DFT results

Compound, Space group, System, Functional, Remark, Result, observed
hexagonal intermetallic RePt3, P63/mmc, -, DFT-PBEsol, -, incompressibility 317 GPa, -
Ag2In3Bi, Fmm2, -, DFT-PBEsol, -, a 5.650 Å; cell length b 9.910 Å; unit-cell parameter c 9.835 Å; mass density 9.278 g cm⁻³; ⟨dNN⟩ 2.925 Å, -
rhombohedral scandium iron oxide Sc3FeO6, R-3, -, DFT-PBEsol, not the ground state, computed band gap 0.46 eV, -
hexagonal indium tin nitride In2SnN, P63/mmc, -, optPBE-vdW, -, density of states within about 0.2 eV of the Fermi energy 0.469 states/eV per atom, -
orthorhombic Ti2ZrCr2CO4, Imm2, on the lattice of Cr2ZrTi2CN4, MS-PBEl, doubtful, density of states within about 0.2 eV of the Fermi energy 0.487 states/eV per atom; spin polarization around the Fermi energy 4.54 %; largest single-site spin moment (m_max) 2.855 Bohr magnetons, -
rhombohedral intermetallic PdCu, R-3m, at 6 GPa, DFT-r2SCAN, -, density of states within about 0.2 eV of the Fermi energy 0.430 states/eV per atom; ⟨vF⟩ 6.770 10⁵ m/s, -
tetragonal rubidium indium hydride Rb2InH5, P4/mmm, -, DFT (LDA), -, mean atomic volume 17.9 A^3/atom, -
monoclinic LiSeAsS, Cm, -0.5% biaxial strain in the (100) plane, DFT-r2SCAN, -, computed lowest direct band-gap energy E_dir 0.750 eV, -
Rb2CoF6, Fm-3m, -1.2% uniaxial strain along [001], DFT-r2SCAN, -, mass density 3.755 g cm⁻³; ⟨dNN⟩ 2.106 Å; smallest first-neighbour distance of rubidium 3.001 Å; longest Rb–neighbour distance in the first coordination sphere 3.022 Å; strain averaged over the two transverse directions 0.403 %, -
C40 CrSi2, P6222, -0.5% uniaxial strain along [0001], DFT-PBEsol, without LO-TO splitting, highest optical phonon frequency at Γ 487 cm⁻¹, "CrSi2 (P6222): highest zone-centre phonon = 456 cm⁻¹ (the highest Raman-active mode, at 295 K, by Raman spectroscopy, on a single crystal)"
monoclinic magnesium zinc cadmium oxide Mg2ZnCdO4, C2/m, -, DFT (LDA), -, computed lowest direct band-gap energy E_dir 2.224 eV, -
tetragonal intermetallic Sr4CaZn, P4/mmm, "-3.6% biaxial strain in the (001) plane, other dimensions held", DFT-r2SCAN, -, density of states within about 0.2 eV of the Fermi energy 1.108 states/eV per atom; E(ε) − E(0) 13.83 meV/atom; ⟨σ∥⟩ (tension positive) -1.521 GPa, -
orthorhombic Ag2GeSiTe4, Fmm2, +1% uniaxial strain along [001], DFT-HSE06, -, longest Te–neighbour distance in the first coordination sphere 2.928 Å, -
orthorhombic intermetallic MnAu5, Pmmn, -1.2% biaxial strain in the (100) plane, DFT-r2SCAN, -, magnetization M 0.75 μ_B/atom, -
trigonal TiZrSe2Te2, P-3m1, -, OFR2, -, density of states within about 0.2 eV of the Fermi energy 0.472 states/eV per atom, -
rhombohedral titanium selenide Ti2Se3, R-3m, +2% uniaxial strain along [11-20], optB88-vdW, -, "density of states within about 0.2 eV of the Fermi energy 1.024 states/eV per atom; E(ε) − E(0) 2.040 meV/atom; uniaxial stress (+ tensile, − compressive) 1.795 GPa", -
rhombohedral tantalum niobium carbide TaNb5C6, R32, -, PET-OMat-S (machine-learned potential), -, lowest zone-center optical phonon frequency (negative if imaginary) 113.8 cm⁻¹, -
W5Si3, I4/mcm, +0.8% biaxial strain in the (110) plane, r2SCAN+SOC, -, density of states within about 0.4 eV of the Fermi energy 0.549 states/eV per atom, -
monoclinic SbTeSe3, P21/m, at 4.5 GPa, DFT-PBEsol, -, computed band gap 0.00 eV, -
Ag6BiPS6, R3, -, PET-OMAD-S (machine-learned potential), without LO-TO splitting, highest optical phonon frequency at Γ 426 cm⁻¹, -
tetragonal barium praseodymium aluminum oxide BaPrAlO4, I4mm, -, SevenNet-l3i5 (machine-learned potential), doubtful: it relaxed to a cell whose proportions differ from the given one's by over 8%, shear modulus (VRH average) 65.37 GPa; E_Hill 164.8 GPa; single-crystal elastic constant C11 208.2 GPa; single-crystal elastic constant C12 97.91 GPa; single-crystal elastic constant C13 80.50 GPa; single-crystal elastic constant C33 131.7 GPa, -
hexagonal yttrium indium carbide Y2InC, P63/mmc, -, DFT-r2SCAN, -, mean atomic volume 23.0 A^3/atom, -
trigonal Y2AsSb, P3m1, at 1.5 GPa, DFT-HSE06, -, density of states within about 0.2 eV of the Fermi energy 0.111 states/eV per atom, -
Co4Ni3Pd, P-6m2, -, DFT-PBEsol, -, magnetization M 1.12 μ_B/atom, -
rhombohedral titanium scandium nitride Ti2ScN, R3m, -, MACE-MPA-0 (machine-learned potential), -, formation energy -0.94 eV/atom, -
tetragonal Mg2SiTe4, I-42m, -, DFT-r2SCAN, doubtful, harmonic mean of the directional hole effective masses 0.965 m0, -
tetragonal calcium tungsten manganese phosphide CaWMnP2, I-4m2, +2% uniaxial strain along [100], DFT-r2SCAN, -, magnetization M 0.60 μ_B/atom, -
Fe5Sn, P-3m1, -1.5% biaxial strain in the (0001) plane, PET-OMat-S (machine-learned potential), -, E(ε) − E(0) 5.218 meV/atom; ⟨σ∥⟩ (tension positive) -4.338 GPa, -
monoclinic scandium magnesium germanide Sc2Mg3Ge, Pm, on the lattice of Sc2Pb3Ge, DFT-HSE06, -, density of states within about 0.2 eV of the Fermi energy 0.374 states/eV per atom, -
cubic potassium tantalum aluminum oxide K2TaAlO6, Fm-3m, -1.5% uniaxial strain along [001], DFT-r2SCAN, -, mean atomic volume 11.8 A^3/atom, -
ilmenite-type LiNbO3, R-3, +0.75% uniaxial strain along [1-100], DFT-PBEsol, -, "E(ε) − E(0) 0.274 meV/atom; uniaxial stress (+ tensile, − compressive) 1.133 GPa", -
tetragonal magnesium thallium aluminum telluride MgTlAlTe4, I-4, -, DFT (LDA), -, incompressibility 33 GPa, -